{"compound": "bcc Fe", "space_group": "Im-3m", "system": "neutral N_i, relative to the pure elements, supercell of 32 atoms", "method": "PBE", "ΔEf [eV]": 0.29}
{"compound": "HfTiN (hafnium titanium nitride)", "space_group": "Cmmm", "system": "neutral Va_N (next to 2 Hf and 4 Ti), 24-atom supercell", "method": "PBEsol", "mean radial shift ⟨Δr⟩ of the defect's first neighbours (negative if inward) [Å]": 0.043, "displacement d_max of the most displaced host atom [Å]": 0.090}
{"compound": "wurtzite CdS", "space_group": "P63mc", "system": "(10-10)-oriented surface, film thickness 10.9 Å", "expt.": "CdS (P63mc): ionisation energy 7.26 eV (photoemission)", "method": "PBE", "valence band maximum below the vacuum level [eV]": 5.95}
{"compound": "β-Hg", "space_group": "I4/mmm", "system": "(101) surface, 12.5 Å film", "expt.": "Hg (solid, R-3m): work function 4.43 eV (polycrystal, 173 K)", "method": "PBEsol", "vacuum work function [eV]": 4.54}
{"compound": "Cu2Sb (copper antimonide)", "space_group": "P4/nmm", "system": "Ag_Cu (12-fold site), -1.5% (001) epitaxial strain, dopant fraction 1/16", "method": "PBE", "ΔE_sub [eV]": 0.45}
{"compound": "La2AlGaO6 (lanthanum aluminum gallium oxide)", "space_group": "R-3", "method": "PBE", "remark": "doubtful", "CBM effective mass [m_e]": 2.02}
{"compound": "Sn4S5Se3", "space_group": "Pm", "system": "freestanding sheet, 2-layer", "method": "PBE+D3(BJ)", "remark": "doubtful", "valence band maximum below the vacuum level [eV]": 6.05}
{"compound": "GeSb2S4", "system": "neutral Va_Ge in a sheet, 28-atom supercell", "method": "rev-vdW-DF2", "out-of-plane distance between the outermost atoms [Å]": 10.12, "mean radial shift ⟨Δr⟩ of the defect's first neighbours (negative if inward) [Å]": -0.102, "displacement d_max of the most displaced host atom [Å]": 1.005}
{"compound": "TaMnGe4 (tantalum manganese germanide)", "space_group": "C2/m", "method": "LDA", "average DOS within approximately ±0.2 eV of the Fermi level [states/eV per atom]": 0.424, "spin polarisation near the Fermi level [%]": 9.85, "max. atomic spin moment ms [μ_B]": 0.993}
{"compound": "WGeSi", "space_group": "I4mm", "system": "neutral Va_W, relative to the pure elements, supercell of 27 atoms", "method": "MACE-MPA-0 (machine-learned potential)", "ΔEf [eV]": 1.89}
{"compound": "MgZnSe2 (magnesium zinc selenide)", "space_group": "R3m", "system": "(11-20)-oriented surface, film thickness 8.1 Å", "method": "LDA", "calculated bandgap energy [eV]": 2.23}
{"compound": "Zn4S3Se", "space_group": "Pmm2", "system": "Bi_Se, 1 in every 4 substituted", "method": "mBJ", "total magnetization of the cell [μ_B]": 1, "max. atomic spin moment ms [μ_B]": 0.477}
{"compound": "HgTe (mercury telluride)", "system": "slab model of the (110) surface, thickness ~7 Å, S replacing the outermost Te atoms", "method": "HSE06@PBE", "calculated lowest direct band-gap energy E_dir [eV]": 0.744}
{"compound": "rhombohedral Sb2Se3", "space_group": "R-3m", "system": "sheet, 1 layer", "expt.": "bulk Sb2Se3 (Pnma): band gap 1.2 eV (300 K)", "method": "PBE+D3", "calculated bandgap energy [eV]": 0.61}
{"compound": "TaAs2 (tantalum arsenide)", "space_group": "C2/m", "method": "HSE06", "remark": "doubtful: the gap is so narrow that the bands may be crossed or inverted", "calculated lowest direct band-gap energy E_dir [eV]": 0.490}
{"compound": "intermetallic AuGa", "system": "slab model of the (001) surface, thickness ~13 Å, Al replacing the outermost Ga atoms", "method": "PBEsol", "mean nearest-neighbour distance [Å]": 2.590, "out-of-plane distance between the outermost atoms [Å]": 11.01, "nearest-neighbour distance from a substitution site to the rest of the slab [Å]": 2.545}
{"compound": "α-quartz GeO2", "system": "(0001)-oriented surface, film thickness 9.4 Å", "method": "PET-OMat-S+D3(BJ) (machine-learned potential)", "specific surface energy [J/m²]": 1.19}
{"compound": "CdHgZnTe3", "space_group": "Imm2", "system": "(010) surface, 11.4 Å film", "method": "HSE06@PBE", "calculated bandgap energy [eV]": 1.56}
{"compound": "beta-GaS", "expt.": "volume 21.57 Å³/atom (diffraction)", "method": "r2SCAN+D3(BJ)", "V/N [Å^3/atom]": 21.6}
{"compound": "Hf2Sn2S5O3", "space_group": "Cm", "method": "PBE", "directional harmonic mean hole mass ⟨1/mh*⟩⁻¹ [m_e]": 0.928}
{"compound": "HfPtS2Te2", "space_group": "Pm", "system": "Se_S (next to 1 Hf and 2 Pt), 1 in every 8 substituted", "method": "rev-vdW-DF2", "unit-cell parameter a [Å]": 6.202, "lattice constant b [Å]": 3.767, "unit-cell parameter c [Å]": 6.223, "average distance from the dopant site to its 3 nearest neighbors [Å]": 2.622, "change in average atomic volume [%]": 0.926}
{"compound": "In5Ga2Sb7", "space_group": "R3m", "system": "Te substituting for Sb (site 6 of 7), 14.3% Te", "method": "r2SCAN", "remark": "doubtful", "average DOS within approximately ±0.4 eV of the Fermi level [states/eV per atom]": 0.200}
{"compound": "Co2NiSi6 (cobalt nickel silicide)", "space_group": "P-3m1", "system": "Ga_Si (next to 4 Co), 1 in every 24 substituted", "method": "r2SCAN", "average DOS within approximately ±0.4 eV of the Fermi level [states/eV per atom]": 0.269}
{"compound": "SrHfO3", "space_group": "Pnma", "system": "(001) surface, 8.6 Å film", "method": "r2SCAN", "specific surface energy [J/m²]": 1.46}
{"compound": "Hf2Nb3WN6 (hafnium niobium tungsten nitride)", "space_group": "P3m1", "method": "r2SCAN", "remark": "doubtful: the average over energy may be far from the value at the Fermi level itself, and can even change the other way", "average DOS within approximately ±0.4 eV of the Fermi level [states/eV per atom]": 0.306}
{"compound": "Ti2HfCN2", "space_group": "P3m1", "system": "neutral N_C, relative to the pure elements, supercell of 24 atoms", "method": "LDA", "remark": "doubtful: it includes the strain energy of another functional's geometry", "ΔEf [eV]": -2.72}
{"compound": "VSiC2", "space_group": "P63mc", "method": "PBE", "average DOS within approximately ±0.4 eV of the Fermi level [states/eV per atom]": 0.530}
{"compound": "CdSnO3 (cadmium tin oxide)", "space_group": "C2/m", "system": "neutral Sn_Cd, relative to the pure elements, supercell of 30 atoms", "method": "PBEsol", "ΔEf [eV]": -0.27}
{"compound": "InTe (indium telluride)", "space_group": "I4/mcm", "system": "Se_Te, 1 in every 16 substituted", "method": "optB88-vdW", "remark": "doubtful: it includes the strain energy of another functional's geometry", "ΔE_sub [eV]": -0.25}
{"compound": "intermetallic FeCu", "space_group": "P4/mmm", "system": "(110)-oriented surface, film thickness 5.2 Å", "method": "RPBE", "remark": "doubtful: it includes the strain energy of another functional's geometry", "specific surface energy [J/m²]": 1.57}
{"compound": "Nb2GaC (niobium gallium carbide)", "space_group": "P63/mmc", "method": "LDA", "average DOS within approximately ±0.2 eV of the Fermi level [states/eV per atom]": 0.415}
{"compound": "Cs3La3Si2I4", "space_group": "Cc", "system": "Ba substituting for La (site 1 of 3), 1 in 6", "method": "PBE", "unit-cell parameter a [Å]": 10.36, "lattice constant b [Å]": 14.64, "unit-cell parameter c [Å]": 15.71, "average distance from the dopant site to its 2 nearest neighbors [Å]": 3.277, "change in average atomic volume [%]": 3.020}